How well do first-principles methods describe RuGe (P213)?

Band gap. Calculations give 0.61 eV with HSE06+D3. In the lab it is 0.15 eV (B20 cubic, ceramic, electrical resistivity).